Simulation summary

Formula, Symmetry, Case, Method, Remark, Volume [A^3/atom], experiment
LiAg3Cl2Br2, P4mm, -2% uniaxial strain along [100], GFN1-xTB (tight binding), -, 22.3, -
Li2SbOF5, P31, +1.6% biaxial strain in the (0001) plane, MACE-MPA-0 (machine-learned potential), -, 12.2, -
SnGeO4, Cmmm, +1.5% uniaxial strain along [100], GGA-PBE, -, 11.3, -
CsW3O9, P6/mmm, +0.5% uniaxial strain along [0001], GGA-PBEsol, -, 14.1, -
Mn4FeNi5, P4/mmm, -, PET-OMat-S (machine-learned potential), -, 12.1, -
CaMg2Bi2, P-3m1, -, LDA, -, 28.7, volume = 29.76 Å³/atom (diffraction)
InGa2PBi2, I-4m2, -1.5% biaxial strain in the (001) plane, PET-OMAD-S (machine-learned potential), -, 28.8, -
MnCu7Sb4, Amm2, +1% uniaxial strain along [001], GGA-PBE, -, 16.8, -
InGa3Se2S2, P3m1, -3% uniaxial strain along [1-100], MACE-MPA-0+D3(BJ) (machine-learned potential), -, 24.3, -
CaSnO3, R-3, -, PET-OMat-S (machine-learned potential), -, 13.9, volume = 13.29 Å³/atom (diffraction)
W2MoCrN4, P3m1, -, SevenNet-0 (machine-learned potential), -, 10.0, -
CoAuCuIn, F-43m, -, LDA, -, 14.1, -
AgNO3, R3m, -, GGA-PBE, -, 13.4, AgNO3 (Pbca): volume = 12.97 Å³/atom (diffraction)
RuCuBC, Amm2, -, PET-OMat-S (machine-learned potential), -, 9.2, -
anatase-type ZrO2, -, -, rigid-ion Morse (force field), -, 14.2, ZrO2 (P21/c): volume = 11.88 Å³/atom (diffraction)
VMoN2, P-3m1, +3% biaxial strain in the (0001) plane, CHGNet 0.3.0 (machine-learned potential), -, 9.6, -
InGa3Te2Se2, P3m1, -2.4% biaxial strain in the (0001) plane, SevenNet-0+D3(BJ) (machine-learned potential), -, 27.3, -
Pt2GeSi, P4/mmm, -, MACE-MPA-0 (machine-learned potential), -, 15.7, -
LaYNi2O6, P4/mmm, -, GGA-PBE, -, 10.9, -
HfZrTi2O8, P-4m2, -, PET-OMAD-S (machine-learned potential), -, 12.6, -
RuCoAl2, P4/mmm, -, LDA, -, 12.0, -
Pb3Ge3WO12, R3, +1% biaxial strain in the (0001) plane, PET-OMat-S (machine-learned potential), -, 18.4, -
Ga2SbAs, P3m1, +3% biaxial strain in the (0001) plane, GGA-PBE, -, 28.1, -
TlGeI3, R3m, -, LDA, -, 38.8, -
Fe3NiB4, Cm, -, MACE-MPA-0 (machine-learned potential), -, 7.8, -
SnSi3O8, Cmmm, +2.4% uniaxial strain along [100], PET-MAD-S 1.6 (machine-learned potential), -, 9.0, -
Co2AgAu, P-6m2, -, GGA-PBEsol, -, 14.0, -
CaSrHf2O6, P4/mmm, at 10 GPa, optB88-vdW, -, 13.0, -
La2FeScO6, R-3, +1.5% uniaxial strain along [0001], GGA-PBE, "doubtful: the run may have ended in a false, metastable or unconverged electronic or spin state", 12.4, -
LiMgSb, P4/nmm, -, r²SCAN, -, 21.5, -
WSSe, P-3m1, +1.5% uniaxial strain along [11-20], CHGNet 0.3.0+D3(BJ) (machine-learned potential), -, 18.8, -
ZrTiWSi6, P2, +1.5% biaxial strain in the (001) plane, r²SCAN, -, 14.9, -